Computed values

| formula | symmetry | case | functional | remark | V/N [A^3/atom] | experimental value |
|---|---|---|---|---|---|---|
| MgZn3O4 | P3m1 | +1.6% uniaxial strain along [1-100] | rigid-ion Morse (force field) | - | 11.8 | - |
| Cd3SeTe2 | P3m1 | -2.4% uniaxial strain along [0001] | GGA-PBEsol | - | 32.0 | - |
| LaFeS<sub>3</sub> | R3m, No. 160 | 4.5 GPa | MACE-MPA-0 (machine-learned potential) | doubtful: it relaxed to a cell whose proportions differ from the given one's by over 8% | 19.1 | - |
| NaCl-type scandium bismuthide | - | ε_[111] = -0.5%, uniaxial | r²SCAN | - | 27.1 | - |
| CdCrTe<sub>2</sub> | R3m, No. 160 | - | r²SCAN | - | 32.8 | - |
| MoCrAl | I4mm, No. 107 | - | GGA-PBEsol | - | 13.8 | - |
| YHF | F-43m, No. 216 | 8 GPa | optB86b-vdW | - | 12.1 | - |
| CuBiO2 | Immm | -0.75% biaxial strain in the (010) plane | vdW-DF-C09 | - | 16.2 | - |
| Mg2STe | P3m1 | +1% biaxial strain in the (11-20) plane | MACE-MPA-0+D3(BJ) (machine-learned potential) | - | 27.8 | - |
| Ta<sub>2</sub>WMo<sub>2</sub> | I4mm, No. 107 | under biaxial strain of +1.5% in the (001) plane | GGA-PBEsol | - | 16.5 | - |
| Ba2OsAlO6 | Fm-3m | - | r²SCAN | not the ground state | 12.4 | - |
| MgZnHf<sub>2</sub>O<sub>6</sub> | R3, No. 146 | under biaxial strain of -2.4% in the (0001) plane | PET-OMAD-S (machine-learned potential) | - | 11.1 | - |
| C<sub>2</sub>GeSi | C2/m, No. 12 | 1.5 GPa | GGA-PBE | - | 11.2 | - |
| Nb<sub>3</sub>CS<sub>2</sub> | P-3m1, No. 164 | - | MACE-MPA-0 (machine-learned potential) | - | 14.4 | - |
| Zn4AlVO8 | P2/m | +1.6% uniaxial strain along [001] | GGA-PBE | - | 10.6 | - |
| GaAlO<sub>3</sub> | R32, No. 155 | R32-type order, 71% pairs of dissimilar atoms | MACE-MPA-0+D3(BJ) (machine-learned potential) | - | 9.2 | - |
| CoNiAl<sub>2</sub> | P2<sub>1</sub>, No. 4 | 9 GPa | r²SCAN | - | 11.4 | - |
| WMoO<sub>6</sub> | Fm-3m, No. 225 | - | GGA-PBE | - | 14.0 | - |
| AgAl<sub>3</sub> | I4/mmm, No. 139 | - | GGA-PBEsol | - | 16.4 | - |
| monoclinic potassium hexachlorotellurate | - | - | MACE-MPA-0 (machine-learned potential) | - | 33.0 | K2TeCl6 (Fm-3m): volume = 28.96 Å³/atom (diffraction) |
| SrCu<sub>2</sub>B<sub>2</sub>O<sub>6</sub> | I4/mcm, No. 140 | - | PET-OMat-S+D3(BJ) (machine-learned potential) | not the ground state | 12.3 | volume = 12.25 Å³/atom (diffraction) |
| Li<sub>2</sub>Al<sub>2</sub>SiGe<sub>3</sub>O<sub>12</sub> | P1, No. 1 | - | rigid-ion Morse (force field) | - | 10.6 | - |
| TiZrS<sub>4</sub> | P-3m1, No. 164 | - | DFT-LDA | - | 19.0 | - |
| double perovskite Ca<sub>2</sub>TiSiO<sub>6</sub> | - | - | MACE-MPA-0+D3(BJ) (machine-learned potential) | - | 10.2 | volume = 10.17 Å³/atom (diffraction) |